Simulation summary

Compound, Symmetry, Case, Theory, Remark, Mean atomic volume [A^3/atom], expt.
Fe4MnCoPt2, P-6m2, 1 + 1 superlattice, PET-OMat-S (machine-learned potential), -, 12.8, -
RhAuCd2In2, P4mm, 1/1 superlattice, r2SCAN+SOC, -, 22.1, -
YNiPtB2C, Cmmm, 2 + 2 superlattice, r2SCAN+rVV10, -, 11.7, -
SrCaMgGa7, P-4m2, 2/2 superlattice, PBEsol, -, 20.8, -
CsKRbAu3As2, R-3m, 2/2 superlattice, r2SCAN, -, 30.2, -
Sr2RuNbO6, Fm-3m, -, SevenNet-l3i5 (machine-learned potential), -, 13.1, -
RbK2Cu3P2, R-3m, -, PET-OMat-S+D3(BJ) (machine-learned potential), -, 22.6, -
NiAs-type SnCu, -, -, PBEsol, -, 18.3, volume = 19.33 Å³/atom (diffraction)
LaNiCu2, R3m, -, PET-OMat-S (machine-learned potential), -, 18.2, -
Nb2C, P-3m1, -, PBEsol, -, 13.8, -
CeIrSi, I4_1md, -, PET-OMat-S (machine-learned potential), -, 20.6, CeIrSi (P213): volume = 20.75 Å³/atom (diffraction)
tetragonal BaO2, I4/mmm, -, OFR2, -, 16.1, volume = 16.33 Å³/atom (diffraction)
MgSiSb2, I-42d, -, PBEsol, -, 29.9, -
Ta4ReWMn2, Pmm2, -, HSE06, -, 15.4, -
ordered Li0.5Na0.5TaSe3, Amm2, -, PET-OMat-S (machine-learned potential), doubtful: it relaxed to a cell whose proportions differ from the given one's by over 8%, 37.7, -
ZrTaV2GeSi, Pm, 2/2 superlattice, SevenNet-0 (machine-learned potential), -, 15.9, -
MoFe3Co, Cm, -, PBEsol, -, 11.8, -
KTaO3, Pm-3m, -, PBEsol, -, 12.7, "volume = 12.69 Å³/atom (298 K, diffraction)"
Ti2Cu3Ag3, P21/m, 2 + 2 superlattice, PBEsol, -, 14.6, -
CsScO2, R-3m, -, PBEsol+U, -, 15.7, -
TaTiCo2Pt2Al2, Pmm2, 1 + 1 superlattice, EAM (force field), -, 14.7, -
ordered Fe2CoSi0.5Ge0.5, P-4m2, 1/1 superlattice, PBEsol, -, 10.9, -
Ta4W2TiAl, P4/mmm, 1/1 superlattice, r2SCAN, -, 17.0, -
Ta, Im-3m, -, LDA, -, 17.2, volume = 18.01 Å³/atom (diffraction)
LaYIr2AlGa2, Cm, 1/1 superlattice, MACE-MPA-0 (machine-learned potential), -, 20.0, -
ordered Ba0.5Ca0.5CuAs0.5Sb0.5, Pmma, 1/1 superlattice, PBEsol, -, 23.9, -
Co2NiCuIn4, Pmm2, -, PBEsol, -, 15.0, -
CrB-type YSi, Cmcm, -, r2SCAN, -, 21.7, -
CaYS2, P4/mmm, -, HSE06, -, 21.6, -
rutile SnO2, -, -, MACE-MPA-0 (machine-learned potential), -, 12.5, volume = 11.97 Å³/atom (diffraction)
Mn2FeCo, C2/m, 2/2 superlattice, PBEsol, -, 10.1, -
β-V2N, P-31m, -, r2SCAN, -, 10.3, -